Simulation summary

| compound | space group | case | functional | result | observed |
|---|---|---|---|---|---|
| RbCsGeBr4 | I4mm | under biaxial strain of +2% in the (110) plane | r2SCAN meta-GGA | E_strained − E_unstrained 2.731 meV atom⁻¹; half-trace of the in-plane stress tensor (compression negative) 0.557 GPa | - |
| AgAuCaSiGe | C2221 | - | PET-MAD-S 1.6 (machine-learned potential) | formation energy from the elements -0.40 eV per atom | - |
| LaGaSe2 | P21 | - | HSE06 hybrid DFT | min. optical phonon freq. at Γ (imag. as negative) 49.91 cm^-1 | - |
| SrAg5In | I-4m2 | - | AM05 | computed E_gap 0.00 eV | - |
| Al2ZrSr2BaO9 | P-3m1 | under biaxial strain of -1% in the (0001) plane | PET-OMat-S (machine-learned potential) | E_strained − E_unstrained 2.135 meV atom⁻¹; half-trace of the in-plane stress tensor (compression negative) -2.721 GPa | - |
| HfTaW2Mo4 | P4/mmm | - | HISS | density of states within about 0.2 eV of the Fermi energy 0.512 states/eV per atom | - |
| ZnMg3S2SeTe | Pm | - | PET-OMat-S (machine-learned potential) | formation energy from the elements -1.10 eV per atom | - |
| ZnNiSc2 | P4/mmm | - | r2SCAN meta-GGA | density of states within about 0.4 eV of the Fermi energy 0.637 states/eV per atom; highest Gamma-point phonon wavenumber of the calculated cell 251.6 cm^-1 | - |
| L12 Fe3Pt | Pm-3m | -3% biaxial strain in the (111) plane | DFT-LDA | total magnetic moment per atom 0.00 Bohr magnetons per atom | unstrained Fe3Pt (Cu3Au type, Pm-3m): saturation moment per atom 2.24 μB (0 K, ordered state) |
| InZr4N2S | P-6m2 | - | HSE06 hybrid DFT | computed E_gap 0.00 eV | - |
| LaYV2O8 | I-4m2 | - | DFT-LDA | volume per atom 13.5 Å3/atom | - |
| thortveitite-type scandium disilicate | - | - | r2SCAN+rVV10 | formation energy from the elements -3.50 eV per atom | - |
| FeVSb | F-43m | +1.5% [001] uniaxial strain | DFT (PBEsol) | computed E_gap 0.28 eV | - |
| Cr4MnCaSe8 | F-43m | +0.5% [111] uniaxial strain | HSE06 hybrid DFT | min. optical phonon freq. at Γ (imag. as negative) 83.20 cm^-1 | - |
| Zn2ZrO4 | Pbam | - | DFT (PBEsol) | static dielectric constant κ 26.9 | - |
| Al5P2As2Sb | I-4m2 | - | GFN1-xTB (tight binding) | stiffness matrix element C44 6.48 GPa; ν_H 0.399; calculated Vickers hardness (empirical relation) 2.271 GPa; aggregate compressional wave velocity V_P 5.041 km/s; transverse sound velocity v_t of the polycrystalline aggregate 2.066 km/s; Debye temperature from elastic constants 248.2 K | - |
| Cu3Nb | P63/mmc | - | HSE06 hybrid DFT | density of states within about 0.2 eV of the Fermi energy 0.670 states/eV per atom | - |
| CsCa2NaCl6 | R3 | - | r2SCAN meta-GGA | formation energy from the elements -2.52 eV per atom | - |
| GeSiO4 | Cmmm | -2% biaxial strain in the (001) plane | r2SCAN meta-GGA | a 5.927 angstrom; unit-cell parameter b 5.990 angstrom; cell parameter along the c axis 2.809 angstrom; mass density 5.485 g/cm3; average nearest-neighbor distance 1.784 angstrom; minimum first-shell distance around Ge 1.855 angstrom | - |
| tantalum diarsenide (TaAs2) | P-1 | - | GAM | volume per atom 17.8 Å3/atom | - |
| BaAl2Ge2 | I4/mmm | - | WC | volume per atom 22.7 Å3/atom | volume 23.56 Å³/atom (diffraction) |
| Al4GeHfO10 | Amm2 | 5 GPa | PET-MAD-S 1.6 (machine-learned potential) | volume per atom 10.2 Å3/atom | - |
| In | I4/mmm | - | DFT (PBEsol) | electrical resistivity at 300 K 7.4 μΩ cm | resistivity 8.37 μΩ cm (body-centred tetragonal, 293 K) |
| B8 barium oxide | - | +2.4% [1-100] uniaxial strain | SCAN | volume per atom 20.6 Å3/atom | - |